Simulation summary

Formula	Space group	Functional	Volume at 300 K with vibrations by r2SCAN [Å³ per atom]	experiment
tantalum gold nitride Ta6Au3N2	C2/m	r2SCAN, at 300 K with vibrations	15.58	-
Ni2ZrSb	P63/mmc	r2SCAN, at 300 K with vibrations	15.99	-
hafnium indium carbide Hf4In3C2	P-6m2	r2SCAN, at 300 K with vibrations	18.77	-
cesium vanadium telluride Cs3VTe4	Pnma	r2SCAN+rVV10, at 300 K with vibrations	45.23	-
3C-SiC	F-43m	r2SCAN, at 300 K with vibrations	10.43	volume 10.35 Å³/atom (diffraction)
MnO2	Pbca	r2SCAN, at 300 K with vibrations	9.64	MnO2 (P42/mnm): volume 9.24 Å³/atom (diffraction)
Li2BeMo2Si3N8	P63/mmc	r2SCAN+rVV10, at 300 K with vibrations	9.21	-
CsYSc4Zr2N8	R-3m	r2SCAN, at 300 K with vibrations	13.53	-
iron(III) vanadate	P-43m	r2SCAN, at 300 K with vibrations	11.87	FeVO4 (Cmcm): volume 11.86 Å³/atom (diffraction)
yttrium rhenium oxide Y3ReO7	C2221	r2SCAN, at 300 K with vibrations	13.24	-
beryllium cobalt aluminum oxide BeCoAlO4	P4122	r2SCAN, at 300 K with vibrations	8.17	-
Nb3SeS3	P63/m	r2SCAN+rVV10, at 300 K with vibrations	20.46	-
lithium tungsten oxide Li4WO5	P-1	r2SCAN, at 300 K with vibrations	9.13	-
BaSrAlTaO6	F-43m	r2SCAN, at 300 K with vibrations	12.40	-
Ga2SiS2	P-3m1	r2SCAN+D4, at 300 K with vibrations	21.65	-
neodymium orthotantalate	I222	r2SCAN, at 300 K with vibrations	14.39	NdTaO4 (C2/c): volume 13.12 Å³/atom (diffraction)
Sr8NiFe6RhO24	Pm-3m	r2SCAN, at 300 K with vibrations	11.48	-
LiNbO3-type PbZnO3	R3c	r2SCAN, at 300 K with vibrations	12.37	-
PbMn13SeS13	R3	r2SCAN, at 300 K with vibrations	18.44	-
NaCl-type baria	-	r2SCAN, at 300 K with vibrations	21.62	-
TiSiAs	P4/nmm	r2SCAN, at 300 K with vibrations	15.89	-
yttrium cobalt silicide YCo2Si2	I4/mmm	r2SCAN, at 300 K with vibrations	14.57	-